Calculated properties

r2SCAN meta-GGA predicts that a (001)-oriented Ga2In2IrCa surface (Pmma) (outermost layer Ca, subsurface 2 In) has a work function Φ of 3.47 eV.
r2SCAN meta-GGA gives a (100)-oriented Sc4GeS3 surface (I4/mmm) (outermost layer Sc4GeS3, subsurface Sc4GeS3) a work function Φ of 3.22 eV.
r2SCAN meta-GGA predicts that a (100)-oriented Heusler InCu2Sc surface (Fm-3m) (outermost layer ScIn, subsurface 2 Cu) has a work function Φ of 3.89 eV.
r2SCAN meta-GGA gives a (0001)-oriented Ga2Co3Mn surface (P-3m1) (outermost layer a half layer of Co, subsurface Ga and Co) a work function Φ of 4.57 eV.
r2SCAN+rVV10 predicts that the (100) surface of Sr5In2P6 (Pbam) (ending in P over Sr) has a work function Φ of 3.15 eV.
r2SCAN meta-GGA gives a (0001)-oriented Al2Co3Mn surface (P-3m1) (outermost layer Al, subsurface Co) a work function Φ of 4.36 eV.
r2SCAN meta-GGA predicts that a (112)-oriented thulium nickel borocarbide surface (I4/mmm) (outermost layer B, subsurface TmNi2C) has a work function Φ of 4.15 eV.
r2SCAN meta-GGA gives a (10-11)-oriented hcp cadmium surface (outermost layer Cd, subsurface Cd) a work function Φ of 4.16 eV. In the lab, Cd (hcp (A3), P63/mmc) shows a work function of 4.04 eV (photoelectric).
r2SCAN+rVV10 gives a (001)-oriented vanadium ditelluride surface (C2/m) (outermost layer Te, subsurface V) a work function Φ of 5.18 eV. Experimentally, VTe2 (P-3m1) has a work function of 4.7 eV (film, 1 layer, (001) face, 300 K, synchrotron photoemission).
r2SCAN meta-GGA gives a (100)-oriented CoYC surface (P42/mmc) (outermost layer Y2C, subsurface Co2C) a work function Φ of 3.37 eV.
r2SCAN meta-GGA gives the (112) surface of Ca10Si6F (I-42m) (ending in 2 Ca over Si) a work function Φ of 3.06 eV.
r2SCAN meta-GGA predicts that a (001)-oriented Fe5B2P surface (I4/mcm) (outermost layer a half layer of P, subsurface 2 Fe) has a work function Φ of 4.84 eV.
r2SCAN meta-GGA predicts that the (111) surface of Heusler Co2MnSi (Fm-3m) (ending in Co over Si) has a work function Φ of 3.77 eV.
r2SCAN meta-GGA predicts that the (001) surface of La2ZnGa10 (I4/mmm) (ending in half a plane of Zn over 2 Ga) has a work function Φ of 4.61 eV.
r2SCAN meta-GGA predicts that a (01-12)-oriented Cr6LaS8 surface (R-3) (outermost layer a half layer of S, subsurface Cr) has a work function Φ of 4.89 eV.
r2SCAN meta-GGA predicts that a (101)-oriented TiSc4N5 surface (I4/mmm) (outermost layer a half layer of Sc, subsurface N, Sc, N, Sc, N and Sc) has a work function Φ of 2.91 eV.